Simulation summary

- AgZn4 in C2/m, no. 12: DFT (PBEsol) a-axis length 9.010 Å, length of lattice vector b 2.808 Å, lattice constant c 6.565 Å, ρ 8.445 g cm⁻³, mean nearest-neighbour (NN) spacing 2.673 Å, cell angle beta (conventional cell) 119.0 degrees
- Sr2ZnAsBi in Cmc21, no. 36: DFT (r2SCAN) a-axis length 4.475 Å, length of lattice vector b 18.77 Å, lattice constant c 7.407 Å, ρ 5.600 g cm⁻³, mean nearest-neighbour (NN) spacing 2.791 Å, mean shortest distance from As to any other atom 2.429 Å
- cubic ReO3 in Pm-3m: DFT (PBEsol) a-axis length 3.746 Å, ρ 7.398 g cm⁻³, mean nearest-neighbour (NN) spacing 1.873 Å, shortest Re nearest-neighbour distance 1.873 Å, longest center-to-vertex distance in the Re coordination polyhedron 1.873 Å [lab value: a = 3.8 Å (D0_9), density 7.43 g/cm³]
- GaAl2BP4 in Pm, no. 6: hybrid DFT (HSE06) a-axis length 5.286 Å, length of lattice vector b 3.667 Å, lattice constant c 7.429 Å, ρ 2.980 g cm⁻³, mean nearest-neighbour (NN) spacing 2.179 Å, cell angle beta (conventional cell) 90.09 degrees
- zircon-type ZrSiO4, +4.5% equibiaxial strain in (110): DFT (r2SCAN) a-axis length 6.607 Å, lattice constant c 6.258 Å, ρ 4.478 g cm⁻³, mean nearest-neighbour (NN) spacing 1.726 Å, shortest O nearest-neighbour distance 1.644 Å, longest center-to-vertex distance in the O coordination polyhedron 1.644 Å [lab value: unstrained ZrSiO4 (zircon, I41/amd): a = 6.604, c = 6.006 Å (natural, annealed 1 h at 1100 C in borate flux, X-ray powder diffraction); unstrained ZrSiO4 (α, I41/amd): density 4.7 g/cm³]
- V2MoCr in Fm-3m, no. 225: DFT (r2SCAN) a-axis length 5.962 Å, ρ 7.831 g cm⁻³, mean nearest-neighbour (NN) spacing 2.581 Å, shortest V nearest-neighbour distance 2.581 Å, longest center-to-vertex distance in the V coordination polyhedron 2.582 Å
- TaCoGe in P4/nmm, no. 129: DFT (r2SCAN) a-axis length 3.674 Å, lattice constant c 6.203 Å, ρ 12.39 g cm⁻³, mean nearest-neighbour (NN) spacing 2.467 Å, shortest Ta nearest-neighbour distance 2.650 Å, longest center-to-vertex distance in the Ta coordination polyhedron 2.751 Å
- SiC in P-6m2, -0.5% uniaxial strain along [11-20]: r2SCAN+rVV10 a-axis length 3.079 Å, lattice constant c 6.829 Å, ρ 2.384 g cm⁻³, mean nearest-neighbour (NN) spacing 1.774 Å, shortest C nearest-neighbour distance 1.773 Å, longest center-to-vertex distance in the C coordination polyhedron 1.777 Å [lab value: unstrained SiC (phase not stated): density 3.22 g/cm³ (true density)]
- epsilon-Ag3Sn in Pmmn, no. 59, -1% equibiaxial strain in (001): DFT (r2SCAN) a-axis length 4.773 Å, length of lattice vector b 5.945 Å, lattice constant c 5.266 Å, ρ 9.831 g cm⁻³, mean nearest-neighbour (NN) spacing 2.939 Å, shortest Ag nearest-neighbour distance 2.931 Å [lab value: Ag3Sn (Pmmn): a = 4.78, b = 5.968, c = 5.184 Å (diffraction, on the paper's own axes); unstrained Ag3Sn (Cu3Ti type (oP8), Pmmn): density 9.93 g/cm³]
- TiSiO4 in I-4, no. 82, +2% equibiaxial strain in (001): DFT (PBEsol) a-axis length 5.703 Å, lattice constant c 7.668 Å, ρ 1.864 g cm⁻³, mean nearest-neighbour (NN) spacing 1.661 Å, shortest O nearest-neighbour distance 1.632 Å, longest center-to-vertex distance in the O coordination polyhedron 1.804 Å
- LaZrCo2Si2 in P-3m1: DFT (r2SCAN) a-axis length 4.149 Å, lattice constant c 7.121 Å, ρ 6.324 g cm⁻³, mean nearest-neighbour (NN) spacing 2.588 Å, shortest Zr nearest-neighbour distance 2.610 Å, longest center-to-vertex distance in the Zr coordination polyhedron 2.818 Å
- SnS2 in P21: hybrid DFT (HSE06) a-axis length 6.094 Å, length of lattice vector b 10.66 Å, lattice constant c 6.431 Å, ρ 3.286 g cm⁻³, mean nearest-neighbour (NN) spacing 2.401 Å, cell angle beta (conventional cell) 117.8 degrees [lab value: SnS2 (berndtite, P-3m1): density 4.5 g/cm³ (synthetic)]
- Na2CaGeCl6 in R3, -1.5% biaxial strain in the (0001) plane: DFT (r2SCAN) a-axis length 6.823 Å, lattice constant c 18.87 Å, ρ 2.432 g cm⁻³, mean nearest-neighbour (NN) spacing 2.691 Å, shortest Cl nearest-neighbour distance 2.659 Å, longest center-to-vertex distance in the Cl coordination polyhedron 2.847 Å
- CaNiO2 in Cmcm, no. 63: DFT (PBEsol) a-axis length 3.336 Å, length of lattice vector b 15.68 Å, lattice constant c 3.647 Å, ρ 4.553 g cm⁻³, mean nearest-neighbour (NN) spacing 1.951 Å
- ordered Sc0.75In0.25N in I4/mmm, no. 139, uniaxially strained by -2% along [001]: DFT (r2SCAN) a-axis length 4.572 Å, lattice constant c 8.941 Å, ρ 5.433 g cm⁻³, mean nearest-neighbour (NN) spacing 2.216 Å, shortest Sc nearest-neighbour distance 2.168 Å, longest center-to-vertex distance in the Sc coordination polyhedron 2.287 Å
- ScZr5 in P-62m, no. 189: DFT (r2SCAN) a-axis length 5.641 Å, lattice constant c 5.129 Å, ρ 5.887 g cm⁻³, mean nearest-neighbour (NN) spacing 3.176 Å
- Na4RaP2 in R-3m, no. 166: hybrid DFT (HSE06) a-axis length 4.911 Å, lattice constant c 26.31 Å, ρ 3.445 g cm⁻³, mean nearest-neighbour (NN) spacing 2.974 Å
- InGa2AlAs4 in Pmm2, no. 25, +1.6% equibiaxial strain in (100): hybrid DFT (HSE06) a-axis length 4.051 Å, length of lattice vector b 4.154 Å, lattice constant c 11.79 Å, ρ 4.860 g cm⁻³, mean nearest-neighbour (NN) spacing 2.502 Å, shortest In nearest-neighbour distance 2.625 Å
- herzenbergite (SnS), +3% equibiaxial strain in (001): hybrid DFT (HSE06) a-axis length 11.74 Å, length of lattice vector b 4.084 Å, lattice constant c 4.320 Å, ρ 4.836 g cm⁻³, mean nearest-neighbour (NN) spacing 2.600 Å, shortest Sn nearest-neighbour distance 2.600 Å [lab value: SnS (orthorhombic layered, Pnma): a = 3.98, b = 4.33, c = 11.18 Å (on the paper's own axes); unstrained SnS (herzenbergite, GeS type, Pnma): density 5.197 g/cm³ (298 K, X-ray diffraction)]
- Fe3GaAl2 in P4/mmm, -1.2% biaxial strain in the (001) plane: DFT (PBEsol) a-axis length 2.817 Å, lattice constant c 8.644 Å, ρ 7.052 g cm⁻³, mean nearest-neighbour (NN) spacing 2.450 Å, shortest Ga nearest-neighbour distance 2.452 Å, longest center-to-vertex distance in the Ga coordination polyhedron 2.452 Å
- Ga6Se5S in P3m1, no. 156, uniaxially strained by +0.8% along [1-100]: r2SCAN+D3(BJ) a-axis length 3.748 Å, lattice constant c 23.91 Å, ρ 4.850 g cm⁻³, mean nearest-neighbour (NN) spacing 2.429 Å, shortest Ga nearest-neighbour distance 2.373 Å, longest center-to-vertex distance in the Ga coordination polyhedron 2.455 Å
- CoNiZnGe in I-4m2: DFT (PBEsol) a-axis length 3.806 Å, lattice constant c 6.373 Å, ρ 9.199 g cm⁻³, mean nearest-neighbour (NN) spacing 2.482 Å
- chalcopyrite CuGaSe2: hybrid DFT (HSE06) a-axis length 5.650 Å, lattice constant c 11.11 Å, ρ 5.455 g cm⁻³, mean nearest-neighbour (NN) spacing 2.431 Å, shortest Se nearest-neighbour distance 2.429 Å, longest center-to-vertex distance in the Se coordination polyhedron 2.437 Å [lab value: a = 5.614 Å, density 5.56 g/cm³ (chalcopyrite)]
- SiO2 in R32, no. 155, at 5 GPa: hybrid DFT (HSE06) a-axis length 7.641 Å, lattice constant c 7.877 Å, ρ 2.254 g cm⁻³, mean nearest-neighbour (NN) spacing 1.601 Å, shortest O nearest-neighbour distance 1.596 Å, longest center-to-vertex distance in the O coordination polyhedron 1.611 Å [lab value: SiO2 (phase not stated) at ambient pressure: density 2.65 g/cm³ (crystalline)]
- GeSi4C4Sn in I-4, no. 82: DFT (r2SCAN) a-axis length 7.429 Å, lattice constant c 4.756 Å, ρ 4.450 g cm⁻³, mean nearest-neighbour (NN) spacing 1.982 Å, shortest Si nearest-neighbour distance 1.916 Å, longest center-to-vertex distance in the Si coordination polyhedron 1.935 Å
- In3AlSb2As2 in R3m, no. 160: DFT (r2SCAN) a-axis length 4.401 Å, lattice constant c 43.29 Å, ρ 5.247 g cm⁻³, mean nearest-neighbour (NN) spacing 2.645 Å, shortest Sb nearest-neighbour distance 2.764 Å, longest center-to-vertex distance in the Sb coordination polyhedron 2.826 Å
- Ca4Cd4SiGe3 in I4mm, no. 107: DFT (r2SCAN) a-axis length 6.214 Å, lattice constant c 14.66 Å, ρ 5.022 g cm⁻³, mean nearest-neighbour (NN) spacing 2.904 Å
- LiO8 in P-1, no. 2: rVV10 a-axis length 4.106 Å, length of lattice vector b 4.956 Å, lattice constant c 4.978 Å, ρ 2.422 g cm⁻³, mean nearest-neighbour (NN) spacing 1.339 Å
- CoCuSn2 in P-3m1, no. 164: DFT (r2SCAN) a-axis length 3.997 Å, lattice constant c 5.079 Å, ρ 8.506 g cm⁻³, mean nearest-neighbour (NN) spacing 2.560 Å
- In2Ga2AsP3 in R3m: DFT (r2SCAN) a-axis length 4.040 Å, lattice constant c 40.47 Å, ρ 4.677 g cm⁻³, mean nearest-neighbour (NN) spacing 2.387 Å, shortest P nearest-neighbour distance 2.193 Å, longest center-to-vertex distance in the P coordination polyhedron 2.464 Å
- hexagonal Laves phase Be2Mo: DFT (r2SCAN) a-axis length 4.439 Å, lattice constant c 7.285 Å, ρ 6.088 g cm⁻³, mean nearest-neighbour (NN) spacing 2.331 Å [lab value: a = 4.433, c = 7.341 Å (MgZn2 type), density 6.058 g/cm³ (X-ray density)]
- NaMg2AlS4 in I-42m, no. 121: DFT (r2SCAN) a-axis length 5.980 Å, lattice constant c 10.15 Å, ρ 2.076 g cm⁻³, mean nearest-neighbour (NN) spacing 2.364 Å